Simulation summary

## Ba₂Cu₂HfSe₅ in C2/m
r2SCAN+rVV10 results
frequency of the lowest Γ-point optical mode: 33 cm^-1
top of the phonon spectrum at Γ with the LO–TO correction applied: 219 cm^-1
average frequency ω_avg of the polar lattice vibrations: 52 cm^-1

## α-LiFeO2-type LiInO₂
PBE results
cell volume per atom: 11 Å^3/atom

## AuCdSb in F-43m
r2SCAN results
mass per unit volume: 9.94 g cm⁻³
ΔE vs. competing phases: 8 meV per atom
crystal binding energy relative to isolated atoms: 2.48 eV per atom
D(EF): 0.24 per eV per atom

## CaSi₂H₄I₂ in Fmm2
rev-vdW-DF2 results
computed bandgap: 2.4 eV

## SrPdGe2 in Cmcm
r2SCAN results
mass per unit volume: 6.48 g cm⁻³
ΔE vs. competing phases: 18 meV per atom
crystal binding energy relative to isolated atoms: 4.08 eV per atom
D(EF): 0.45 per eV per atom

## AgPtTe₃ in R3m
optB86b-vdW results
formation energy: -0.2 eV per atom

## RbF in F4̄3m
r2SCAN results
magnetization M: 0.0 μB per atom

## PdSn in Pnma
r2SCAN results
formation energy: -0.5 eV per atom

## SrGaN in P4/nmm
PBEsol results
logarithmic average phonon frequency ω_log: 12.5 meV
λ × mean-squared phonon energy: 183 meV²

## Na5Hg3 in P63/mcm
r2SCAN, from the optical spectrum results
conduction-electron plasma energy: 4.26 eV

## CdSeO₄ in Pmn2₁
r2SCAN+rVV10 results
mass per unit volume: 5.36 g cm⁻³
ΔE vs. competing phases: -29 meV per atom
crystal binding energy relative to isolated atoms: 3.60 eV per atom

## LiBrF2 in C2/m
r2SCAN+rVV10 results
cell volume per atom: 14 Å^3/atom

## TlBH4 in P4/nmm
r2SCAN+rVV10 results
magnetization M: 0.0 μB per atom

## Dy₃AgGeS₇ in P6₃
r2SCAN results
remark: 4f moments left out
magnetization M: 0.0 μB per atom

## RbAl(SO3)(OH)2 in Ama2
r2SCAN results
mass per unit volume: 3.04 g cm⁻³
ΔE vs. competing phases: 73 meV per atom
crystal binding energy relative to isolated atoms: 4.52 eV per atom

## LaCuSi3 in I4mm
r2SCAN+rVV10 results
cell volume per atom: 18 Å^3/atom

## vacancy-ordered double perovskite Cs2TeCl6 in Fm-3m, gap: HSE06, wavelength: 589, thickness: 500
an independent-particle absorption spectrum (r2SCAN+rVV10, shifted to HSE06's gap) results
computed optical absorption edge minus bandgap: 0.23 eV
spread in the absorption edge across light polarizations: 0.00 eV
α at λ = 589 nm: 0.00 per μm
photovoltaic efficiency limit for an absorber thickness of 500 nm: 1.1 %
Abbe coefficient: 12.3

## Li₂HfWO₆ in R3
r2SCAN results
piezoelectric d coefficient for hydrostatic loading: 2.7 pC/N
minimum principal piezoelectric strain coefficient for a field along the polar axis: -1.2 pC/N
maximum shear piezoelectric coefficient: 25.0 pC/N
max. thickness-shear k²: 17.4 %

## Ca₂GeS₄ in Pnma
r2SCAN+rVV10 with independent particles and HSE06's gap, at long wavelengths results
Δn(ω→0) in the IPA: 0.058
static refractive index in the independent-particle approximation: 2.11

## Li3Pd2Br7 in P-1
r2SCAN+rVV10 results
magnetization M: 0.0 μB per atom

## LiOH·H₂O in Pma2
rev-vdW-DF2 results
formation energy: -1.3 eV per atom
expt.: LiOH(H2O) (C2/m): formation enthalpy = -788 kJ/mol

## Rb₂AgInF₆ in Fm3̄m
HSE06 results
formation energy: -2.5 eV per atom

## BiNbO₄ in C2/c
a learned potential, harmonic, on a structure that the potential relaxed and DFT didn't results
minimum optical mode frequency at Γ from a machine-learning force field (MLFF, imaginary modes negative): -201 cm^-1
ω_max(Γ) (MLIP, no LO-TO splitting): 892 cm^-1
minimum phonon frequency over cell-doubling q-points with a machine-learned interatomic potential (negative values denote imaginary frequencies): -181 cm^-1
largest imaginary phonon frequency from a machine-learning potential (given as negative, 0 if none): -201 cm^-1
upper limit of the phonon spectrum predicted by an ML potential: 892 cm^-1
expt.: BiNbO4 (Pnna): highest zone-centre phonon = 894 cm⁻¹ (powder, Raman scattering at room temperature)

## Cu in Fm3̄m
r2SCAN results
mass per unit volume: 9.22 g cm⁻³
ΔE vs. competing phases: 0 meV per atom
crystal binding energy relative to isolated atoms: 3.89 eV per atom
D(EF): 0.28 per eV per atom
expt.: density = 8.96 g/cm³ (fc cubic, 293 K), cohesive energy = 80.4 kcal/mol (bulk)

## SrSnS2 in Pm
r2SCAN+rVV10 results
computed bandgap: 0.8 eV

## AgI in Cmcm
r2SCAN+rVV10 results
computed bandgap: 1.4 eV
expt.: AgI (phase not stated): band gap = 2.8 eV (direct)

## Au₃Sc₂InO₆ in P6₃/mcm
HSE06 results
computed bandgap: 2.6 eV

## Ca₂PbI₆ in R3̄m
r2SCAN, averaged at 300 K results
avg. mh*: 2.74 m_e

## double perovskite Ca₂ScTaO₆
r2SCAN results
mass per unit volume: 5.48 g cm⁻³
ΔE vs. competing phases: -31 meV per atom
crystal binding energy relative to isolated atoms: 6.82 eV per atom

## NaGaH₄ in Cmcm
r2SCAN+rVV10 results
computed smallest valence-to-conduction band separation at the same k-point: 5.54 eV

## Ba₂Mg₃GeSb₂ in P6₃/mmc
r2SCAN results
mass per unit volume: 4.31 g cm⁻³
ΔE vs. competing phases: 53 meV per atom
crystal binding energy relative to isolated atoms: 3.08 eV per atom

## Na₂H(OH) in R3m
r2SCAN results
high-frequency relative permittivity: 2.35
frequency of the lowest Γ-point optical mode: 99 cm^-1
top of the phonon spectrum at Γ with the LO–TO correction applied: 3731 cm^-1